Ba4Ge3O10 in I4/mmm was studied in DFT-PBEsol, where its average volume per atom equals 13.0 Å3/atom.
rhombohedral Nb₃MoS₈ in R3m was studied in GFN1-xTB (tight binding) (remark: doubtful: it relaxed to a cell whose proportions differ from the given one's by over 8%), where its average volume per atom equals 16.2 Å3/atom.
tetragonal ScPdCuGe₂ in I-4m2 (-1.2% biaxial strain in the (001) plane) was studied in r²SCAN+D3(BJ)-ATM, where its average volume per atom equals 16.0 Å3/atom.
Within DFT-PBEsol, tetragonal CsLiS in P4/nmm is found to have an average volume per atom of 24.9 Å3/atom.
Ba2ZrPdO6 in Fm-3m was studied in DFT-r2SCAN, where its average volume per atom equals 13.8 Å3/atom.
rhombohedral ScNaSe₂ in R3m was studied in PET-OMAD-S (machine-learned potential), where its average volume per atom equals 25.0 Å3/atom.
Within r²SCAN+D3(BJ), orthorhombic CsHO in Cmc2₁ (-3% biaxial strain in the (001) plane) is found to have an average volume per atom of 17.6 Å3/atom.
AlBN2 in Pmc21 was studied in WC, where its average volume per atom equals 8.1 Å3/atom.
rhombohedral Hg₇S₄Se₃ in R3m was studied in DFT-r2SCAN, where its average volume per atom equals 27.5 Å3/atom.
Experimentally, AlPO4 (P3221) has a volume of 12.88 Å³/atom (298 K, diffraction). Within DFT-PBEsol, orthorhombic aluminum phosphate (AlPO₄) in Cmcm is found to have an average volume per atom of 9.7 Å3/atom.
tetragonal silver tetrachlorogallate (AgGaCl₄) in I-4 was studied in DFT (LDA) (remark: doubtful: it relaxed to a cell whose proportions differ from the given one's by over 8%), where its average volume per atom equals 24.6 Å3/atom.
tetragonal NaLaHfO₄ in P4/nmm was studied in DFT-r2SCAN, where its average volume per atom equals 14.9 Å3/atom.
Within DFT-r2SCAN, trigonal Ga₃AlAs₂Sb₂ in P3m1 is found to have an average volume per atom of 25.8 Å3/atom.
Within AM05, tetragonal CdMg₄SeTe₄ in I4/mmm (at 4 GPa) is found to have an average volume per atom of 23.9 Å3/atom.
Experiment gives Cs2NaFeCl6 (Fm-3m) a volume of 27.64 Å³/atom (300 K, diffraction). Within DFT-r2SCAN, Cs2NaFeCl6 double perovskite in Fm-3m is found to have an average volume per atom of 27.8 Å3/atom.
triclinic RbCdIrBrCl₅ in P1 was studied in MACE-MPA-0+D3(BJ) (machine-learned potential), where its average volume per atom equals 30.1 Å3/atom.
tetragonal BaCuAlSi₂ in I-4m2 (+0.8% uniaxial strain along [001]) was studied in DFT-r2SCAN, where its average volume per atom equals 19.9 Å3/atom.
Experiment gives unstrained NbSiAs (P4/nmm) a volume of 16.04 Å³/atom (diffraction). Within DFT-PBEsol, tetragonal NbSiAs in P4/nmm (-1% biaxial strain in the (110) plane) is found to have an average volume per atom of 15.6 Å3/atom.
hexagonal CaNiCuSi in P6₃mc was studied in DFT-r2SCAN, where its average volume per atom equals 17.2 Å3/atom.
Within TM, rhombohedral Cu₄Ni₂Sn₃Sb₃ in R32 (remark: doubtful: the cell isn't fully relaxed) is found to have an average volume per atom of 17.7 Å3/atom.
Within r²SCAN+rVV10+SOC, AuAg2Zn in I4/mmm is found to have an average volume per atom of 16.2 Å3/atom.
Within DFT-r2SCAN, triclinic InAu₂Sb in P1 is found to have an average volume per atom of 22.1 Å3/atom.
Within PBEsol+U, monoclinic BaAg₂TiF₈ in P2/m (-0.75% biaxial strain in the (100) plane) is found to have an average volume per atom of 15.3 Å3/atom.
Within PBEsol+D3, rhombohedral CsKBrI in R3m (-1% uniaxial strain along [0001]) is found to have an average volume per atom of 42.4 Å3/atom.
Within HSE06+D3(BJ), trigonal Ge₂Sn₃S₇Se₃ in P3m1 is found to have an average volume per atom of 21.4 Å3/atom.
Within PET-OMAD-S (machine-learned potential), Au3AsTe4 in I-42m is found to have an average volume per atom of 30.3 Å3/atom.
orthorhombic Lu₂Pd₂Ge in Immm was studied in MACE-MPA-0 (machine-learned potential), where its average volume per atom equals 19.8 Å3/atom.
Within PET-MAD-S 1.6+D3(BJ) (machine-learned potential), tetragonal Rb₂AuH₅ in I4mm is found to have an average volume per atom of 18.4 Å3/atom.
Within DFT-PBEsol, monoclinic InGa₃N₄ in Pm is found to have an average volume per atom of 12.3 Å3/atom.
rhombohedral B₄PAsSb₂ in R3m was studied in r²SCAN0, where its average volume per atom equals 15.1 Å3/atom.
Within DFT-r2SCAN, monoclinic SrZrBi₂O₈ in C2/m is found to have an average volume per atom of 14.5 Å3/atom.
Within r²SCAN0, AgHg2AlTe4 in I-42m is found to have an average volume per atom of 32.5 Å3/atom.